Simulation summary

We ran LAK on blue bronze K3Mo10O30 and found that its net magnetic moment is 0.02 μB/atom.

When Lu (P63/mmc) is calculated with rev-vdW-DF2, the isotropic shear modulus is 34.3 GPa, the isotropic Young's modulus is 83.7 GPa, the isotropic Poisson's ratio is 0.220, the elastic constant C11 is 96.6 GPa, the elastic constant C12 is 29.0 GPa and the elastic constant C13 is 24.1 GPa. In experiments on it, the shear modulus is 27.2 GPa (single crystal, Hill average of measured single-crystal constants), the Young's modulus is 68.6 GPa (hcp, 298 K), the Poisson's ratio is 0.261 (polycrystal, 295 K), the C11 is 86.2 GPa (295 K, measured values compiled by Hearmon), the C12 is 32 GPa (hcp, single crystal, 300 K) and the C13 is 28 GPa (single crystal).

We ran vdW-DF-cx on AlB2-type yttrium disilicide and found that its formation energy is -0.60 eV/atom.

We ran PBE+D3 on beta-iron(II) sulphate (remark: D3 may have made this false) and found that its formation energy is -1.26 eV/atom. Measurements on FeSO4 (Cmcm) find a formation enthalpy of -928.85 kJ/mol (298 K).